Simulation summary

According to MACE-MPA-0 (machine-learned potential), the calcium strontium hafnium oxide CaSrHf2O6 (P4/mmm, tetragonal) has a mean atomic volume of 14.0 Å³ per atom.

At the DFT (LDA) level, the cesium calcium chloride Cs2CaCl4 (I4/mmm, tetragonal) shows a mean atomic volume of 32.4 Å³ per atom.

At the DFT (PBE) level, tetragonal BaFe2As2 (remark: doubtful) shows a mean atomic volume of 19.9 Å³ per atom. When BaFe2As2 (I4/mmm) is measured, the volume is 20.43 Å³/atom (293 K, diffraction).

At the GFN1-xTB (tight binding) level, the tungsten molybdenum sulfide WMoS4 (P-6m2, hexagonal) (+2% uniaxial strain along [1-100]) (remark: doubtful: it relaxed to a cell whose proportions differ from the given one's by over 8%) shows a mean atomic volume of 17.5 Å³ per atom.